Computed values

With PBE, we obtain for hexagonal NiBi [P63/mmc] (on the lattice of NiSb) a magnetic moment of 0.00 μ_B/atom.
With PBE, we obtain for hexagonal ZrN [P63/mmc] (started as P63/mmc) (remark: doubtful: it includes the strain energy of another functional's geometry) a ΔHf of -1.71 eV per atom. When ZrN (B1, Fm-3m) is measured, the formation enthalpy is -365.5 kJ/mol.
With LDA, we obtain for vacancy-ordered double perovskite Cs2PbCl6 [Fm-3m] a mean atomic volume of 28.4 Å³/atom. Experiment gives Cs2PbCl6 (Fm-3m) a volume of 31.57 Å³/atom (diffraction).
With PBEsol, we obtain for monoclinic ZrNbNi2 [Pm] a density of states N(E) averaged over approximately EF ± 0.2 eV of 1.084 states/eV per atom and a ⟨vF⟩ of 1.898 10⁵ m/s.
With MACE-MPA-0 (machine-learned potential), we obtain for cubic YTiO3 [Pm-3m] (remark: without LO-TO splitting) a highest optical phonon frequency at Γ of 652 cm^-1. When YTiO3 (Pnma) is measured, the highest zone-centre phonon is 650 cm⁻¹ (single crystal, 80 K, polarized Raman scattering).
With r2SCAN, we obtain for scheelite-type ThGeO4 (-0.75% biaxial strain in the (001) plane) a mean atomic volume of 12.7 Å³/atom. Measurements on unstrained ThGeO4 (I41/amd) find a volume of 14.24 Å³/atom (diffraction).
With HSE06@PBE, we obtain for monoclinic GaAl3N4 [C2/m] a calculated minimum direct band gap of 4.011 eV. Measurements on Al0.75Ga0.25N (alloy, wurtzite, P63mc) find a band gap of 5.25 eV (film, 300 K, deep-UV photoluminescence).
Calculations on rhombohedral ReSTe [R3m] (at 2 GPa) with vdW-DF-cx yield a density of states N(E) averaged over approximately EF ± 0.2 eV of 0.711 states/eV per atom and a ⟨vF⟩ of 3.409 10⁵ m/s.
With LDA, we obtain for an atomically thin sheet of SnPtSe4 a VBM depth below vacuum of 5.63 eV.
With r2SCAN, we obtain for cubic Ni2ZnGe [Fm-3m] a density of states N(E) averaged over approximately EF ± 0.2 eV of 0.447 states/eV per atom and a ⟨vF⟩ of 6.804 10⁵ m/s.
Calculations on cubic Mn [Im-3m] with PBE (remark: not the ground state) yield an elastic modulus C12 of 241.8 GPa, an elastic modulus C44 of 140.1 GPa and a maximum spin magnetic moment on a single atom of 0.812 Bohr magnetons. Experimentally, Mn (α (A12), I-43m) has an ordered moment of 0.5 μB (for Mn, 24g1 site).
With PBEsol, we obtain for monoclinic CoAgAl5 [Cm] an average of the 12 shortest interatomic distances from the Ag site of 2.850 Å.
With PBE, we obtain for B19 WIr (remark: doubtful: the k-mesh, or the interpolation on it, may be too coarse) a density of states N(E) averaged over approximately EF ± 0.2 eV of 0.625 states/eV per atom and a ⟨vF⟩ of 5.398 10⁵ m/s.
Calculations on 4H-ZnS [P63mc] (+1.6% biaxial strain in the (0001) plane) with PBEsol yield a low-frequency dielectric constant of 9.2. In the lab, unstrained ZnS (cubic, F-43m) shows a static permittivity of 8.2 (single crystal, free (constant stress)).
Calculations on rhombohedral In [R-3m] with PBE+D3(BJ) (remark: doubtful) yield a density of states N(E) averaged over approximately EF ± 0.4 eV of 0.433 states/eV per atom.
With PBEsol, we obtain for monoclinic NiZnGa4 [C2/m] (-2.25% biaxial strain in the (001) plane) a density of states N(E) averaged over approximately EF ± 0.2 eV of 0.320 states/eV per atom and a mean in-plane normal stress in the tension-positive convention of -3.500 GPa.
Calculations on hexagonal Ti3In2Ga3 [P-6m2] with LDA yield a mean atomic volume of 17.0 Å³/atom.
With PBE+D3, we obtain for orthorhombic CdSb [Pbca] (-0.75% biaxial strain in the (001) plane) a mean atomic volume of 29.2 Å³/atom. In experiments on unstrained CdSb (Pbca), the volume is 28.46 Å³/atom (diffraction).
With PBEsol, we obtain for Ge5SSe2Te2 [Cm] a ΔHf of -0.18 eV per atom.
Calculations on a sheet of FeBi2Se4 (+1.5% biaxial strain in its plane) with MS2 yield a density of states N(E) averaged over approximately EF ± 0.2 eV of 0.414 states/eV per atom, a spin polarization near EF of -74.31 % and a maximum spin magnetic moment on a single atom of 3.276 Bohr magnetons.
With MACE-MPA-0 (machine-learned potential), we obtain for rhombohedral YGaN2 [R-3m] an elastic modulus C11 of 244.2 GPa, an elastic modulus C12 of 135.4 GPa, an elastic modulus C13 of 78.04 GPa, an elastic modulus C33 of 275.2 GPa and an elastic modulus C44 of 48.50 GPa.
Calculations on rock-salt LaAs [Fm-3m] (-2% biaxial strain in the (001) plane) with PBEsol yield a strain energy per atom of 14.52 meV/atom and a mean in-plane normal stress in the tension-positive convention of -4.205 GPa.
With PET-OMat-S (machine-learned potential), we obtain for tetragonal Ba2F2ClI [P4mm] (+0.5% uniaxial strain along [110]) a mean atomic volume of 28.7 Å³/atom.
With PBEsol, we obtain for an atomically thin sheet of SnO2 a calculated band gap of 2.55 eV.
Calculations on zinc blende TiC [F-43m] with WC yield a bulk modulus B0 of 174 GPa. In experiments on TiC (cubic, Fm-3m), the bulk modulus is 242 GPa (polycrystal, 293 K).
With r2SCAN, we obtain for V4CN3 [Pm-3m] (-3.6% uniaxial strain along [001], other dimensions held) a density of states N(E) averaged over approximately EF ± 0.2 eV of 0.698 states/eV per atom and a stress along the uniaxial loading direction (positive for tension) of -30.84 GPa.
Calculations on trigonal MoSSe [P-3m1] with LDA yield a shear modulus (VRH average) of 33.49 GPa, a Hill-averaged Young's modulus of 83.44 GPa, an elastic modulus C11 of 214.3 GPa, an elastic modulus C12 of 56.71 GPa and an elastic modulus C13 of 18.60 GPa.
With PBE, we obtain for tetragonal GeGa2Se2Te2 [I-4m2] a density of states N(E) averaged over approximately EF ± 0.2 eV of 0.408 states/eV per atom.
With PBE, we obtain for rhombohedral Na2TaNbO6 [R3] a calculated band gap of 4.28 eV.
Calculations on rhombohedral Pb2Si3C3Sn2 [R3m] with LDA yield a density of states N(E) averaged over approximately EF ± 0.2 eV of 0.315 states/eV per atom.
With LDA, we obtain for trigonal Se [P3221] (+2.4% biaxial strain in the (0001) plane) a mean atomic volume of 23.9 Å³/atom. As measured, unstrained Se (P3221) has a volume of 27.10 Å³/atom (diffraction).
Calculations on orthorhombic ScHO2 [Cmc21] (at 2 GPa) with r2SCAN+D3(BJ) (remark: without LO-TO splitting) yield a highest optical phonon frequency at Γ of 3120 cm^-1.